According to DFT-PBEsol, MoWO6 (P4mm) has an atomic volume of 13.9 Å^3/atom.
At the PET-OMat-S (machine-learned potential) level, hcp gadolinium shows an atomic volume of 32.7 Å^3/atom. In experiments on it, the volume is 33.10 Å³/atom (diffraction).
At the optB88-vdW level, LaLuN2 (P4/mmm) shows an atomic volume of 16.3 Å^3/atom.
According to r²SCAN+D3(BJ), GeSSe (P3m1, no. 156) has an atomic volume of 21.1 Å^3/atom.
According to GFN1-xTB (tight binding), GeSn3 (R3m, no. 160) has an atomic volume of 31.2 Å^3/atom.
At the SevenNet-0 (machine-learned potential) level, Th2Cd (I4/mcm) shows an atomic volume of 30.2 Å^3/atom.
According to DFT-PBE, ZrTiNbN3 (Imm2) has an atomic volume of 10.9 Å^3/atom.
According to DFT-PBE, zincblende aluminum arsenide has an atomic volume of 23.6 Å^3/atom. Experimentally, it has a volume of 22.67 Å³/atom (diffraction).
At the PET-OMAD-S+D3(BJ) (machine-learned potential) level, InAl2GaSe6 (Cm) shows an atomic volume of 22.6 Å^3/atom.
At the MACE-MPA-0 (machine-learned potential) level, GeN8Si3Zr2 (C2/m, no. 12) shows an atomic volume of 10.7 Å^3/atom.
According to SevenNet-l3i5 (machine-learned potential), CNNb2 (P-3m1, no. 164) has an atomic volume of 11.2 Å^3/atom.
According to PET-MAD-S 1.6+D3(BJ) (machine-learned potential), Al2In2GaAs5 (Pm) has an atomic volume of 24.6 Å^3/atom.
At the PET-OMat-S (machine-learned potential) level, Zn3TeN4 (Pmn21) shows an atomic volume of 13.0 Å^3/atom.
According to r²SCAN+rVV10, GeI2La2 (C2/m, no. 12) has an atomic volume of 37.5 Å^3/atom. Experiment gives GeI2La2 (P-3m1) a volume of 37.29 Å³/atom (diffraction).
At the DFT-PBEsol level, SSeTe2Zn4 (P3m1, no. 156) shows an atomic volume of 24.2 Å^3/atom.
At the DFT-PBE level, Hf3N4Zr (Pm-3m, no. 221) shows an atomic volume of 11.8 Å^3/atom.
According to DFT-r2SCAN, Cd3HgSeTe3 (Cm, no. 8) has an atomic volume of 33.7 Å^3/atom.
At the SevenNet-l3i5 (machine-learned potential) level, rocksalt tin antimonide shows an atomic volume of 29.7 Å^3/atom. Experimentally, it has a volume of 28.79 Å³/atom (diffraction).
According to DFT-PBEsol, Nb3Ta (Fm-3m, no. 225) has an atomic volume of 17.6 Å^3/atom.
According to DFT-PBE, Al2NbO8Ta (Cm, no. 8) has an atomic volume of 12.3 Å^3/atom.
At the PET-OMat-S+D3(BJ) (machine-learned potential) level, S3SeW2 (Cm, no. 8) shows an atomic volume of 18.2 Å^3/atom.
According to SevenNet-l3i5 (machine-learned potential), Hf3ZrV2Re6 (P3m1) has an atomic volume of 17.2 Å^3/atom.
At the DFT-PBEsol level, Ba2N (dibarium nitride) (R-3m, no. 166) shows an atomic volume of 32.2 Å^3/atom. As measured, it has a volume of 35.03 Å³/atom (293 K, diffraction).
According to DFT-PBEsol, Al2GaInN4 (P3m1, no. 156) has an atomic volume of 11.9 Å^3/atom.
At the DFT-PBE level, LaRu2Si2 (I4/mmm, no. 139) shows an atomic volume of 18.0 Å^3/atom.
According to DFT-PBE, GeSi2N4 (P21/m) has an atomic volume of 11.3 Å^3/atom.
According to PBE+D3, thortveitite-type Cd2As2O7 (C2/m) has an atomic volume of 14.3 Å^3/atom. Experiment gives it a volume of 13.55 Å³/atom (293 K, diffraction).
At the PET-OMat-S+D3(BJ) (machine-learned potential) level, Ag2AlCl8In (P-1, no. 2) shows an atomic volume of 23.9 Å^3/atom.
At the DFT-PBE level, CsF6GeRb (F-43m, no. 216) shows an atomic volume of 20.3 Å^3/atom.
According to PET-OMAD-S (machine-learned potential), Rh2TiZn (P4/mmm, no. 123) has an atomic volume of 13.6 Å^3/atom.
At the SevenNet-0 (machine-learned potential) level, RhRu (C2/m, no. 12) shows an atomic volume of 14.1 Å^3/atom.
According to MACE-MPA-0 (machine-learned potential), Re3MoO12 (P4/mmm) has an atomic volume of 13.8 Å^3/atom.